How well do first-principles methods describe Ca3Al2(SO4)(OH)2F8·2H2O (C2/c)?

Density: lab: 2.738 g/cm³ (creedite, single crystal, calculated from X-ray cell) | calculated: r2SCAN 2.75 g/cm³
Volume: lab: 10.66 Å³/atom (diffraction) | calculated: r2SCAN 10.61 Å³/atom